Simulation summary

| formula | space group | system | measured | method | remark | computed band gap [eV] |
|---|---|---|---|---|---|---|
| eta2-AlCu | C2/m | +3% biaxial strain in the (001) plane | unstrained AlCu (C2/m): band gap 0 eV (metallic, no gap) | WC | - | 0.00 |
| tin lead germanide (SnPbGe2) | Pmn21 | -3% biaxial strain in the (001) plane, other dimensions held | - | DFT (PBE) | - | 0.00 |
| δ′-Al3Li | Pm-3m | -0.75% uniaxial strain along [111] | - | DFT (PBE) | - | 0.00 |
| TiNbN2 | P4/mmm | - | - | rSCAN | - | 0.00 |
| lead tin oxide (PbSnO3) | Amm2 | - | PbSnO3 (Fd-3m): band gap 2.8 eV (powder, UV-vis diffuse reflectance) | GW (G0W0 from PBE) | - | 1.88 |
| ordered WGe0.6Si1.4 | Fmm2 | -2% uniaxial strain along [100] | - | DFT (PBE) | - | 0.00 |
| Mg4TiSnO8 | F-43m | - | - | hybrid DFT (HSE06) | - | 4.78 |
| hexagonal Rb3Sb | P63/mmc | -4.5% uniaxial strain along [1-100] | Rb3Sb (cubic, Li3Bi type, Fm-3m): band gap 1.0 eV (p-type) | PBE0@PBE | - | 1.24 |
| HgTe | P3221 | -2.25% uniaxial strain along [1-100] | unstrained HgTe (F-43m): band gap 0 eV (a semimetal, at an unstated temperature) | hybrid DFT (HSE06) | - | 0.81 |
| ruthenium tungsten nitride (RuWN2) | P4/mmm | on the lattice of ZrWN2 | - | WC | - | 0.00 |
| ordered AlP0.5As0.5 | P3m1 | - | - | GW (G0W0 from PBE) | - | 2.41 |
| Re-Co-Ga compound Re2CoGa | Fm-3m | on the lattice of Fe2CoGa | - | DFT (PBEsol) | - | 0.00 |
| beryllium zinc sulfide (BeZn3S4) | P3m1 | - | - | DFT (LDA) | - | 2.46 |
| Zn2GaSc3O8 | R-3m | - | - | WC | - | 2.91 |
| lanthanum bismuth aluminum oxide (LaBiAl2O6) | I-42m | - | - | revPBE | - | 2.60 |
| rock-salt BrRb | Fm-3m | - | band gap 7.4 eV (rocksalt) | GW (G0W0 from PBE) | - | 6.78 |
| scandium indium nitride (Sc5In2N7) | I4/mmm | -2.25% biaxial strain in the (001) plane | - | DFT (PBEsol) | doubtful: the gap is so narrow that the bands may be crossed or inverted | 0.03 |
| I2OSr2 | Cmmm | - | - | PW91 | - | 2.55 |
| Cu-Ag-Al compound Cu2AgAl | Fm-3m | - | - | DFT (PBE) | - | 0.00 |
| SSeSn | P-3m1 | - | SSeSn (alloy, P-3m1): band gap 1.59 eV (nanostructure, diffuse reflectance) | rev-vdW-DF2 | - | 0.00 |
| O2SeSrZr | P4/mmm | - | - | GW (G0W0 from LDA) | - | 3.05 |
| ordered W0.5Mo0.5Te2 | P-6m2 | - | - | GW (G0W0 from PBE) | - | 1.06 |
| barium calcium copper selenide (BaCaCu2Se4) | P4/mmm | on the lattice of SrCaCu2Se4 | - | DFT (PBEsol) | - | 0.00 |
| AlClInP | R3m | on the lattice of AuAlPCl | - | DFT (LDA) | - | 0.00 |
| hexagonal Ge2Sb2Te5 | P-3m1 | - | optical gap 0.5 eV (hexagonal) | hybrid DFT (HSE06) | - | 0.43 |
| LuAuGe | P63mc | +1.5% uniaxial strain along [11-20], other dimensions held | - | revPBE | - | 0.00 |
| tantalum niobium selenide (TaNbSe3) | P21/m | at 2 GPa | - | DFT (PBE) | - | 0.00 |
| BrInSe | Pnma | - | - | PBE0@PBE | - | 2.63 |
| HgBr | I4/mmm | -1.6% uniaxial strain along [100] | - | LDA (VWN) | - | 1.69 |
| aluminum tantalum oxide (AlTaO4) | P-4m2 | on the lattice of ScTaO4 | - | DFT (PBEsol) | - | 2.57 |
| yttrium titanium oxide (YTiO3) | R-3c | on the lattice of YAlO3 | unstrained YTiO3 (perovskite, Pnma): band gap 1.0 eV (Mott insulator) | DFT (PBE) | - | 0.00 |
| gallium aluminum nitride (Ga5AlN6) | R3 | - | - | DFT (PBE) | - | 2.09 |